At the HSE level, FrKCuAuTe2 (P3m1, #156) shows a calculated smallest direct gap of 0.298 eV.
At the SCAN0 level, Cu2AlBO4 (I-4, #82) shows a calculated smallest direct gap of 3.282 eV.
At the r²SCAN level, Ba2MgUO6 (Fm-3m) shows a calculated smallest direct gap of 2.325 eV.
According to BEEF-vdW, Li5HF4 (R-3m, #166) has a calculated smallest direct gap of 6.230 eV.
According to GAM, ScCsTe2O8 (P-3m1) has a calculated smallest direct gap of 2.811 eV.
According to HSE, Al3B4P5As2 (Imm2, #44) has a calculated smallest direct gap of 0.562 eV.
According to HSE, Ba2HfSe4 (I4/mmm, #139) has a calculated smallest direct gap of 1.365 eV.
At the LDA level, CuAuAl2Se4 (I-4, #82) (2 GPa) shows a calculated smallest direct gap of 0.517 eV.
According to GGA-PBEsol, NaLaZr2O6 (R3, #146) (constrained to the NaLaTi2O6 lattice) has a calculated smallest direct gap of 4.359 eV.
At the HSE level, zircon-type LuVO4 (under uniaxial strain of +1% in the [110] direction) shows a calculated smallest direct gap of 4.446 eV. In the lab, unstrained LuVO4 (I41/amd) shows a band gap of 3.76 eV (optical absorption).
At the HSE level, InGaZnO4 (R3m, #160) (applied [11-20]–[1-100] shear of +1.5%) shows a calculated smallest direct gap of 2.987 eV, an energy relative to the unstrained cell of 0.537 meV/atom and a shear stress of 0.957 GPa. In experiments on unstrained InGaZnO4 (R-3m), the band gap is 3.27 eV (powder, optical gap).
At the r²SCAN level, Ag2ZnSnSTe3 (Cm) (+2% biaxial strain in the (001) plane) (remark: doubtful: the gap is so narrow that the bands may be crossed or inverted) shows a calculated smallest direct gap of 0.109 eV.
At the HSE level, CuCd2InSe4 (Cm, #8) shows a calculated smallest direct gap of 0.685 eV. In experiments on CuCd2InSe4 (alloy, F-43m), the band gap is 1.05 eV.
At the evGW0@r2SCAN level, CsNa2Sb (Fm-3m, #225) shows a calculated smallest direct gap of 2.041 eV.
At the LDA level, HfPtO4 (C2/m, #12) shows a calculated smallest direct gap of 1.648 eV.
At the TASK level, β-CuGaO2 shows a calculated smallest direct gap of 0.178 eV. Experimentally, it has a band gap of 1.47 eV (powder, diffuse reflectance absorption edge).